Experiment gives SrMn2As2 (P-3m1) an ordered moment of 3.6 μB (for Mn, give or take 0.2, at 5 K, by neutron diffraction, on a single crystal). GGA-PBEsol gives SrMn2As2 (P-3m1) a spin moment of Mn of 3.27 μB.

In experiments on MnTiO3 (R-3), the ordered moment is 4.55 μB (for Mn, at 4.2 K, by neutron diffraction). HSEsol gives pyrophanite (manganese(II) titanate) a spin moment of Mn of 4.13 μB.